Computed values

Formula & Space group & Case & lab value & Method & Remark & Result \\
\hline
orthorhombic Pb5 S1 Se4 & Immm & - & - & LDA (VWN) & - & theoretical band gap 0.27 eV \\
PbCd5Se6 & P3m1 & +2.4% biaxial strain in the (0001) plane, other dimensions held & - & PET-OMAD-S (machine-learned potential) & - & energy relative to the unstrained cell 10.28 meV/atom; mean in-plane stress, positive in tension 2.209 GPa \\
PtNi3Ti2Si2 & Pm & +2.4% uniaxial strain along [001], other dimensions held & - & rSCAN & - & density of states within about 0.2 eV of the Fermi level 0.437 states/eV per atom \\
monoclinic Al8 C3 Si3 & C2/m & - & - & SevenNet-0 (machine-learned potential) & doubtful: it relaxed to a cell whose proportions differ from the given one's by over 8% & lowest optical phonon at the zone centre (negative if imaginary) 12.38 cm⁻¹ \\
hexagonal Ca1 Ga2 P2 & P6$_3$/mmc & pressure: 3 GPa & - & DFT (LDA) & without LO-TO splitting & highest zone-center phonon frequency 343 cm-1 \\
Sc3HfV6Si6 & Amm2 & - & - & DFT-PBE & - & volume 15.2 Å³/atom \\
tetragonal beryllium selenate (BeSeO$_4$) & I-4 & - & BeSeO4 (phase not stated): formation enthalpy = -892.4 kJ/mol (298 K) & DFT (LDA) & - & formation energy -1.62 eV/atom \\
monoclinic Ge1 O8 Si2 Sn1 & Pm & -2% equibiaxial strain in (010) & - & HSE06@PBE & - & theoretical band gap 4.15 eV \\
L12 Pt$_3$Mn & - & ferromagnetic (111) sheets with alternating magnetization & Pt3Mn (Pm-3m): volume = 14.80 Å³/atom (diffraction) & DFT-PBE & - & volume 15.2 Å³/atom \\
rhombohedral Hg4 In1 Sr2 Tl1 & R-3m & - & - & DFT-PBEsol & - & lattice constant a 5.283 Å; lattice constant c 25.95 Å; density 10.30 g/cm³; mean distance to the nearest neighbour 3.215 Å; shortest distance from Hg to its first shell of neighbours 3.204 Å; longest distance from Hg to its first shell of neighbours 3.737 Å \\
orthorhombic C1 Ge3 Pb2 Si2 & Amm2 & - & - & DFT-PBE & - & formation energy 0.33 eV/atom \\
Sn2HfSiO8 & Cmm2 & - & - & DFT-PBEsol & - & hole mass (harmonic mean over directions) 1.652 m_e \\
trigonal Mo3 Se1 Te7 W1 & P3m1 & -0.75% equibiaxial strain in (0001) & - & r2SCAN+rVV10 & - & strain normal to the (0001) plane 0.379 % \\
CuAu-I ordered InGaAs$_2$ & - & - & Ga0.5In0.5As (alloy, F-43m): band gap = 0.81 eV & hybrid DFT (HSE06) & - & theoretical smallest direct gap 0.672 eV \\
monoclinic As1 Au2 O8 P1 & C2 & - & - & HSE06@PBE & - & theoretical smallest direct gap 3.533 eV \\
monoclinic B2 In1 N3 & C2/m & - & - & SCAN & doubtful: the cells may differ in a second way, such as a distortion that only some of them made, so their differences needn't come from the stated change & theoretical smallest direct gap 0.505 eV \\